Within PBE+D3(BJ), S-site I ($\mathrm{I_{S}}$) in trigonal Mo$_{2}$SSe$_{2}$Te (space group P3m1) (site fraction 1/4) is found to have a lattice parameter a of 3.313 Å, a c-axis lattice parameter of 13.04 Å, a mean distance between the dopant and its 3 nearest neighbours of 2.732 Å and a volume change per atom of 2.874 %.
hexagonal MgTe (space group P6$_{3}$mc) was studied in LAK, where its calculated minimum direct energy gap equals 3.420 eV. When MgTe (F-43m) is measured, the band gap is 3.5 eV (quoted in the Experimental column of Table 1).
Within PBEsol, monoclinic TiVSi$_{4}$ (space group P2$_{1}$/m) (remark: doubtful: it includes the strain energy of another functional's geometry) is found to have a formation enthalpy of -0.52 eV per atom.
Within BLYP, a (110)-oriented tetragonal WAl$_{4}$ surface (space group I4/m) (slab thickness = 13.9 Å) is found to have a work function Φ of 3.41 eV.